Calculations on TiFeCo4 (F-43m) with r2SCAN-L (remark: doubtful) yield a net magnetization of 1.3 μB/atom.
Calculations on AuCuIn2Bi4 (P3m1) (+0.5% biaxial strain in the (0001) plane) with PET-OMat-S (machine-learned potential) yield an energy relative to the unstrained structure of 0.178 meV atom⁻¹ and an average in-plane normal stress (+ tensile, − compressive) of 0.212 GPa.
Calculations on C₂H₇N₃O₂ (No. 2) with r2SCAN+D3(BJ) yield an average volume per atom of 8 A^3/atom. Experiment gives C2H7N3O2 (P-1) a volume of 7.98 Å³/atom (293 K, diffraction).
With DFT (r2SCAN), we obtain for Ru₂Te (No. 194) an elastic stiffness coefficient c33 of 231.7 GPa, an elastic stiffness coefficient c44 of 61.08 GPa, a ν (Hill average) of 0.373, a polycrystalline longitudinal sound velocity of 4.933 km/s, an isotropic aggregate VS of 2.218 km/s and a Debye characteristic temperature from elastic data of 285.8 K.
With DFT-PBEsol, we obtain for Ag5PdAl9 (R3) (+3.6% biaxial strain in the (10-10) plane, other dimensions held) an average DOS within approximately ±0.4 eV of the Fermi level of 0.330 states/eV per atom, an energy relative to the unstrained structure of 28.87 meV atom⁻¹ and an average in-plane normal stress (+ tensile, − compressive) of 6.706 GPa.
Calculations on SnPb₄Se₂Te₃ (No. 44) (+1.5% isotropic strain within the (010) plane) with DFT-PBEsol yield an energy relative to the unstrained structure of 5.603 meV atom⁻¹ and an average in-plane normal stress (+ tensile, − compressive) of 1.873 GPa.
With DFT (LDA), we obtain for Na₂CsAs (No. 225) a lowest zone-centre optic mode frequency (negative when imaginary) of 64.91 cm-1.
With SCAN+rVV10, we obtain for InHf₂P (No. 194) (+0.75% isotropic strain within the (0001) plane) an average DOS within approximately ±0.2 eV of the Fermi level of 0.291 states/eV per atom.
With DFT-PBEsol, we obtain for MnNi3 (P63/mmc) an elastic stiffness coefficient c33 of 388.5 GPa, an elastic stiffness coefficient c44 of 77.77 GPa, a ν (Hill average) of 0.289, a polycrystalline longitudinal sound velocity of 6.028 km/s, an isotropic aggregate VS of 3.283 km/s and a Debye characteristic temperature from elastic data of 494.1 K.
Calculations on Cs2CdTiO4 (I-4) with hybrid DFT (HSE06) yield an average volume per atom of 21 A^3/atom.
With GW (G₀W₀@HSE06), we obtain for ZnAu₂SiS₃Se (No. 8) a calculated lowest direct bandgap of 2.419 eV and a median energy of optical transitions of 6.121 eV.
Calculations on InCd₂AgSe₄ (No. 121) with hybrid DFT (HSE06) yield a ΔHf of -0.7 eV atom⁻¹.
With hybrid DFT (HSE06), we obtain for AlCu₄Ni₂ (No. 160) (-0.8% isotropic strain within the (0001) plane) a calculated band gap Eg of 0.0 eV.
Calculations on Pd₅Co (No. 65) (120-degree spiral spin configuration) with DFT (LDA) yield a max. atomic spin moment ms of 2.136 μ_B.
With hybrid DFT (HSE06), we obtain for Zn₃Sn₃Se₅Te (No. 156) a calculated lowest direct bandgap of 0.916 eV.
Calculations on L11 PtCu (R-3m) (+1.6% biaxial strain in the (10-10) plane) with DFT (r2SCAN) yield an average DOS within approximately ±0.2 eV of the Fermi level of 0.392 states/eV per atom, a mean carrier speed at the Fermi energy of 8.042 10⁵ m/s, an energy relative to the unstrained structure of 7.145 meV atom⁻¹ and an average in-plane normal stress (+ tensile, − compressive) of 5.270 GPa.